First-principles data

rigid-ion Morse (force field) gives SrAl2SnO6 [P4/mmm] a volume of 10 Å^3/atom.
GGA-PBE predicts that TiNbCN [Cm] (ε_biax = +1.5% in the (001) plane) has a theoretical energy gap of 0.0 eV.
rSCAN predicts that GaAlPAs [Pmm2] (-2.4% [010] uniaxial strain) has a volume of 21 Å^3/atom.
GGA-PBE predicts that WMoGeSi3 [Amm2] (remark: doubtful) has an electronic density of states near the Fermi level (within about 0.2 eV) of 0.106 states/eV per atom.
GGA-PBEsol gives chalcopyrite CdGeP2 [I-42d] a volume of 22 Å^3/atom. In the lab, it shows a volume of 22.15 Å³/atom (diffraction).
GGA-PBEsol gives CdZnTe2 [P3m1] a ΔHf of -0.4 eV per atom.
LDA gives CoPtCu4 [R-3m] an electronic density of states near the Fermi level (within about 0.2 eV) of 1.194 states/eV per atom, a spin polarization around the Fermi energy of -60.85 % and a largest on-site spin moment of 1.353 μB.
GGA-PBE gives SnGe2N4 [Imma] (ε_biax = +0.75% in the (001) plane) a lattice constant a of 6.118 Å, a lattice constant b of 6.162 Å, a unit cell dimension c of 8.540 Å, a mass per unit volume of 6.602 g/cm^3, an average nearest-neighbor distance ⟨dNN⟩ of 1.988 Å and a shortest Sn–neighbor distance in the first coordination shell of 2.155 Å.
GGA-PBE gives CoPd2Au2Cu [Pm] (ε_biax = +2% in the (001) plane, all other strains zero) (remark: doubtful) an electronic density of states near the Fermi level (within about 0.2 eV) of 0.872 states/eV per atom.
HSE06 gives BiSbS3 [C2] a theoretical Eg^dir of 2.264 eV.
SevenNet-l3i5 (machine-learned potential) gives In2HfZrSi2 [P-3m1] an elastic stiffness coefficient c11 of 88.99 GPa, an elastic stiffness coefficient c12 of 125.9 GPa, an elastic stiffness coefficient c13 of 79.55 GPa, an elastic stiffness coefficient c33 of 160.7 GPa and an elastic stiffness coefficient c44 of 11.30 GPa.
r²SCAN gives chromium(II) oxide (CrO) [P4_2/mmc] (ε_biax = +0.8% in the (001) plane) a lattice constant a of 2.961 Å, a unit cell dimension c of 5.344 Å, a mass per unit volume of 4.820 g/cm^3, an average nearest-neighbor distance ⟨dNN⟩ of 1.994 Å, a shortest Cr–neighbor distance in the first coordination shell of 1.994 Å and a maximum first-shell bond length around chromium of 1.994 Å.
PBE+SOC gives NiMo2 [Fm-3m] an electronic density of states near the Fermi level (within about 0.2 eV) of 1.271 states/eV per atom and a mean Fermi speed of 3.587 10⁵ m/s.
GGA-PBEsol gives Li2AuSn [F-43m] (remark: without LO-TO splitting) a highest-frequency Γ mode without LO–TO splitting of 345 cm⁻¹.
GGA-PBEsol predicts that B1 cerium monotelluride (ε_biax = +1.5% in the (001) plane, all other strains zero) has a theoretical energy gap of 0.0 eV.
GGA-PBE predicts that NaCoCl3 [Cmcm] (ε_biax = +0.8% in the (001) plane) (remark: doubtful: the cell isn't fully relaxed) has a largest on-site spin moment of 2.502 μB and an average in-plane normal stress (+ tensile, − compressive) of 0.902 GPa.